First-principles data

| compound | space group | case | method | remark | result | experiment |
|---|---|---|---|---|---|---|
| tetragonal Cs3RbPt2Cl12 | P-4m2, no. 115 | - | DFT-r2SCAN | - | lowest optical phonon frequency at Γ (imaginary shown as negative) 38.92 cm^-1; ⟨ε∞⟩ 3.021; orientationally averaged refractive index in the long-wavelength limit 1.738 | - |
| rhombohedral Ga7Sb4As3 | R3m, no. 160 | - | PET-OMAD-S (machine-learned potential) | - | lowest optical phonon frequency at Γ (imaginary shown as negative) 27.72 cm^-1 | - |
| tetragonal ThGa2 | I41/amd, no. 141 | - | DFT-r2SCAN | - | lowest optical phonon frequency at Γ (imaginary shown as negative) 55.49 cm^-1 | - |
| monoclinic HfW5N6 | C2/m, no. 12 | - | PET-OMat-S (machine-learned potential) | - | lowest optical phonon frequency at Γ (imaginary shown as negative) -263.2 cm^-1 | - |
| Bi3Te2S | P-3m1 | - | PBE+D3(BJ) | - | lowest optical phonon frequency at Γ (imaginary shown as negative) 18.69 cm^-1 | - |
| orthorhombic strontium stannate | Imma, no. 74 | ε_biax = -3% in the (001) plane | rigid-ion Morse (force field) | - | lowest optical phonon frequency at Γ (imaginary shown as negative) 65.25 cm^-1 | - |
| boron arsenide | - | ultrathin sheet | DFT-PBE | - | lowest optical phonon frequency at Γ (imaginary shown as negative) 183.3 cm^-1 | - |
| cubic AgCuPdIn | F-43m, no. 216 | - | PET-MAD-S 1.6 (machine-learned potential) | - | lowest optical phonon frequency at Γ (imaginary shown as negative) 116.0 cm^-1 | - |
| gallium(II) selenide | - | ultrathin sheet, in the unit cell of GaS | PET-OMat-S+D3(BJ) (machine-learned potential) | - | lowest optical phonon frequency at Γ (imaginary shown as negative) 51.12 cm^-1 | - |
| nitratine (sodium nitrate) | R-3c, no. 167 | ε_biax = -1.2% in the (0001) plane | DFT-PBEsol | - | lowest optical phonon frequency at Γ (imaginary shown as negative) 62.95 cm^-1; ⟨ε∞⟩ 2.287; orientationally averaged refractive index in the long-wavelength limit 1.512; birefringence (ne − no) -0.231 | unstrained NaNO3 (R-3c): size of the birefringence 0.2485 (single crystal, at 589 nm); unstrained NaNO3 (nitratine, R-3c): refractive index 1.5 (at 589 nm, mean refractive index) |
| tetragonal Ga2AlAs2Sb | I-4m2, no. 119 | ε_biax = -0.5% in the (001) plane | PET-MAD-S 1.6 (machine-learned potential) | - | lowest optical phonon frequency at Γ (imaginary shown as negative) 69.16 cm^-1 | - |
| AgLi3H8N4 | I-4 | - | PET-OMAD-S (machine-learned potential) | - | lowest optical phonon frequency at Γ (imaginary shown as negative) 54.46 cm^-1 | - |
| TiSnS3Se | P3m1 | +0.8% biaxial strain in the (0001) plane | PBE+D3(BJ) | - | lowest optical phonon frequency at Γ (imaginary shown as negative) 31.40 cm^-1 | - |
| monoclinic SbAlP2 | Cm, no. 8 | - | DFT-PBEsol | - | lowest optical phonon frequency at Γ (imaginary shown as negative) 39.96 cm^-1 | - |
| L12 NiPt3 | Pm-3m | - | DFT-r2SCAN | not the ground state | lowest optical phonon frequency at Γ (imaginary shown as negative) 116.4 cm^-1 | - |
| hexagonal In2CO | P-6m2, no. 187 | - | DFT (LDA) | - | lowest optical phonon frequency at Γ (imaginary shown as negative) 110.0 cm^-1 | - |
| hexagonal WMoTe4 | P-6m2, no. 187 | - | optB88-vdW | - | lowest optical phonon frequency at Γ (imaginary shown as negative) 20.05 cm^-1 | - |
| Nb2TaPdSi4 | Pm | - | PET-OMat-S (machine-learned potential) | - | lowest optical phonon frequency at Γ (imaginary shown as negative) 82.27 cm^-1 | - |
| w-BN | P63mc | +3% biaxial strain in the (0001) plane, other dimensions held | DFT-r2SCAN | - | lowest optical phonon frequency at Γ (imaginary shown as negative) 482.5 cm^-1; ⟨ε∞⟩ 4.520 | unstrained BN (F-43m): electronic permittivity 4.46 |
| orthorhombic TaW3Si8 | Pmmm, no. 47 | - | SevenNet-l3i5 (machine-learned potential) | - | lowest optical phonon frequency at Γ (imaginary shown as negative) 103.6 cm^-1 | - |
| trigonal Zn2STe | P3m1, no. 156 | at p = 1.5 GPa | DFT-PBEsol | - | lowest optical phonon frequency at Γ (imaginary shown as negative) 35.11 cm^-1 | - |
| orthorhombic TiHf2NbO8 | Cmm2, no. 35 | - | PET-OMat-S (machine-learned potential) | - | lowest optical phonon frequency at Γ (imaginary shown as negative) 95.75 cm^-1 | - |
| orthorhombic Ge9C | Imm2, no. 44 | - | GFN1-xTB (tight binding) | - | lowest optical phonon frequency at Γ (imaginary shown as negative) -99.29 cm^-1 | - |
| tetragonal Ca3Ga2O5Cl2 | I4/mmm, no. 139 | - | SevenNet-0+D3(BJ) (machine-learned potential) | - | lowest optical phonon frequency at Γ (imaginary shown as negative) -92.80 cm^-1 | - |